r2SCAN predicts that perovskite MoNaO₃ has a volume of 12 Å³ per atom. r2SCAN gives the (110) surface of Al₂InKTe₄ (space group I422, #97) an ionization energy of 4.3 eV. r2SCAN predicts that rock-salt LaSb (space group Fm-3m, #225) has a shear modulus of 33 GPa and a Young's modulus of 83 GPa. r2SCAN+rVV10 predicts that CoScSi (space group Pnma, #62) has a density of 5.08 g/cm³, an energy above competing phases of -59 meV/atom, a cohesive energy of 5.46 eV/atom and a states at Fermi level of 0.33 per eV per atom. r2SCAN gives perovskite BiInO₃ (space group Pna2₁, #33) (gap: own, wavelength: 589, thickness: 500) a calculated height of the onset of absorption above the band gap of 0.14 eV, a refractive index at 589 nm of 2.34 and a birefringence at 589 nm of 0.074. r2SCAN+rVV10 gives HO₄RbSe (space group P2₁2₁2₁, #19) a magnetic moment of 0.0 μB per atom. HSE06 gives GeP₄SnZn₂ (space group I-4, #82) a lattice thermal conductivity in its best direction at 300 K by the Boltzmann equation in HSE06 of 33.08 W/(m K). r2SCAN+rVV10 predicts that Mg3Te2Se (space group Cmc21) has a density of 3.67 g/cm³, an energy above competing phases of 13 meV/atom and a cohesive energy of 3.36 eV/atom. r2SCAN+rVV10 predicts that the (0001) surface of KZnAs (space group P63/mmc) has an ionization energy of 1.1 eV. r2SCAN gives PSc₂Sn (space group R-3m, #166) a shear modulus of 43 GPa and a Young's modulus of 110 GPa. r2SCAN gives ZnAl2GeN4 (space group Pmn21) (temperature: 300) a lattice thermal conductivity in r2SCAN at 300 K in the best direction of 75.81 W/(m K), a mean lattice thermal conductivity with one isotope of each element at 300 K by the Boltzmann equation in r2SCAN of 76.39 W/(m K), a share of the heat-carrying phonons' scattering that is by four-phonon collisions at 300 K by the Boltzmann equation in r2SCAN of 3.0 %, a free path beyond which half of the heat is carried at 300 K by the Boltzmann equation in r2SCAN of 588.5 nm, a lattice thermal conductivity along a at 300 K by the Boltzmann equation in r2SCAN of 75.81 W/(m K) and a lattice thermal conductivity along b at 300 K by the Boltzmann equation in r2SCAN of 63.25 W/(m K). r2SCAN gives F₅MnRb₂ (space group P4/mmm, #123) a largest atomic moment of 3.22 μB, a magnetisation of 0.00 T and a lead of parallel spins over the best other order of -59 meV per magnetic atom. Experiment gives it an ordered moment of 3.3 μB (for Mn, neutron powder diffraction).